Simulation summary

Crystal; Space group; System; experiment; Theory; Remark; Result
Hf3AuCu2Zn3; P31m; neutral Cu vacancy, 27-atom cell; -; r²SCAN; -; electronic density of states near the Fermi level (within about 0.4 eV) 0.606 states/eV per atom
Zr8C3N2; C2/m, #12; P at the C position (PC) (site 2 of 2), substitution level 1/6; -; MACE-MPA-0 (machine-learned potential); -; substitutional energy 0.38 eV
rutile MgF2; -; -; volume 10.88 Å³/atom (diffraction); PET-MAD-S 1.6 (machine-learned potential); -; mean atomic volume 10.8 Å³/atom
PdPtNiTe6; P312, #149; -; -; vdW-DF-cx; doubtful: it includes the strain energy of another functional's geometry; mixing energy relative to Pd2NiTe6 and Pt2NiTe6 in the P-31m structure 1.585 meV per atom